Calculated properties

tetragonal Ba<sub>3</sub>ZnN<sub>2</sub>O [P4/mmm] / evGW0@r²SCAN / calculated E<sub>g</sub>: 1.2 eV
orthorhombic Sr<sub>2</sub>Ta<sub>2</sub>O<sub>7</sub> [Cmcm], shear strain of +2.25% between the [100] and [001] directions / r2SCAN meta-GGA / strain energy: 2.352 meV atom⁻¹ / tangential stress: 2.390 GPa
Mg3PtPd2 [P4/mmm] / optB86b-vdW / density of states within about 0.4 eV of the Fermi energy: 0.271 states/eV per atom
ReIr3 [P63/mmc] / TPSS / cell volume per atom: 14 Å3/atom
tetragonal Ru<sub>2</sub>Pt [I4/mmm] / optB86b-vdW / cell volume per atom: 14 Å3/atom
tetragonal SrNiGaGe<sub>2</sub> [I4mm] / AM05 / density of states within about 0.2 eV of the Fermi energy: 0.320 states/eV per atom
cubic CsRbZnSe [F-43m] / r²SCAN+D3(BJ)-ATM / cell volume per atom: 36 Å3/atom
V5Ru [Cmmm], +0.75% biaxial strain in the (100) plane / HSE06 hybrid DFT / calculated E<sub>g</sub>: 0.0 eV
rhombohedral YCuOS [R-3m] / r²SCAN50 / calculated minimum vertical band gap: 5.600 eV
tetragonal ordered Pd<sub>4</sub>Te<sub>0.5</sub>S<sub>0.5</sub> [P-4] / r2SCAN meta-GGA / cell volume per atom: 16 Å3/atom
trigonal NbTaCN [P31m] / LAK / cell volume per atom: 12 Å3/atom
rhombohedral TiNBr [R-3m], uniaxial strain ε = -3% along [11-20] / optB88-vdW / cell volume per atom: 16 Å3/atom [experiment: unstrained TiNBr (Pmmn): volume = 18.26 Å³/atom (diffraction)]
hexagonal Be<sub>5</sub>Zr [P6/mmm] / rSCAN / density of states within about 0.2 eV of the Fermi energy: 0.262 states/eV per atom
LiNbTe2 [P63/mmc] / DFT (PBEsol) / E<sub>f</sub>: -0.7 eV atom⁻¹
tetragonal Ti<sub>2</sub>ZnGa [P4/mmm] / MS-B86bl / E<sub>f</sub>: -0.4 eV atom⁻¹
tetragonal LaHfRh<sub>2</sub> [P4/mmm] / PET-OMat-S (machine-learned potential) / E<sub>f</sub>: -0.8 eV atom⁻¹
Sr3AlO [Pm-3m], on the lattice of Sr3InO / HSE06 hybrid DFT / density of states within about 0.2 eV of the Fermi energy: 0.409 states/eV per atom
tetragonal CaIrSi<sub>3</sub> [I4mm] / DFT (PBEsol) / lowest zone-center optical phonon frequency (negative if imaginary): 140.1 cm⁻¹
AgSbSe [C2/m] / DFT (PBEsol) / cell volume per atom: 24 Å3/atom
tetragonal AgCu [I4<sub>1</sub>/amd] / DFT (PBEsol) / E<sub>f</sub>: 0.1 eV atom⁻¹
orthorhombic B<sub>4</sub>AlSb<sub>3</sub>As<sub>2</sub> [Imm2], uniaxial strain ε = +2.25% along [001] / WC / density of states within about 0.2 eV of the Fermi energy: 0.076 states/eV per atom
orthorhombic NiGe / r²SCAN+SOC / cell volume per atom: 13 Å3/atom [experiment: volume = 13.40 Å³/atom (diffraction)]
tetragonal Cs<sub>3</sub>AuBr<sub>2</sub> [I4/mmm] / r2SCAN meta-GGA / harmonic mean of the directional hole effective masses: 0.982 m_0
tetragonal ThNBr [P4/nmm] / HSE06 hybrid DFT / calculated E<sub>g</sub>: 3.8 eV
trigonal ordered Mg<sub>0.25</sub>Hg<sub>0.125</sub>Zn<sub>0.625</sub>Se [P3m1], uniaxial strain ε = +1.5% along [11-20] / DD-RSH-CAM / calculated minimum vertical band gap: 1.997 eV
monoclinic NaAuSrSe<sub>2</sub> [P2/c] / r2SCAN meta-GGA / calculated minimum vertical band gap: 2.872 eV
hexagonal TaV<sub>2</sub>N<sub>3</sub> [P6<sub>3</sub>mc] / MACE-MPA-0 (machine-learned potential) (remark: doubtful: it relaxed to a cell whose proportions differ from the given one's by over 8%) / modulus of rigidity (Hill average): 12.33 GPa / E<sub>Hill</sub>: 36.25 GPa / elastic stiffness c11: 216.7 GPa / elastic stiffness c12: 203.9 GPa / elastic stiffness c13: 185.8 GPa / elastic stiffness c33: 234.7 GPa
tetragonal PtLiZn [I4mm] / DFT (PBEsol) / lowest zone-center optical phonon frequency (negative if imaginary): 163.0 cm⁻¹
CdHg2ZnS4 [R3m] / DFT (PBEsol) (remark: doubtful) / lattice thermal conductivity (κ<sub>xx</sub> + κ<sub>yy</sub> + κ<sub>zz</sub>)/3 at 300 K: 1.681 W/m-K / lattice thermal conductivity perpendicular to the c axis at 300 K: 1.967 W/m-K / lattice thermal conductivity parallel to c (300 K): 1.110 W/m-K / orientation-averaged phonon thermal conductivity at 300 K for isotopically pure material: 1.699 W/m-K
orthorhombic Sn<sub>3</sub>PbSi<sub>2</sub> [Imm2], +1.2% (100) biaxial strain / TPSS / density of states within about 0.2 eV of the Fermi energy: 0.098 states/eV per atom
tetragonal LuScCu<sub>2</sub>O<sub>2</sub>Se<sub>2</sub> [P4mm] / HSE06 hybrid DFT (remark: without LO-TO splitting) / maximum zone-center phonon frequency (no LO-TO splitting): 556 cm⁻¹
tetragonal La<sub>3</sub>Zn<sub>2</sub> [I4/mmm] / DFT-LDA / E<sub>f</sub>: -0.2 eV atom⁻¹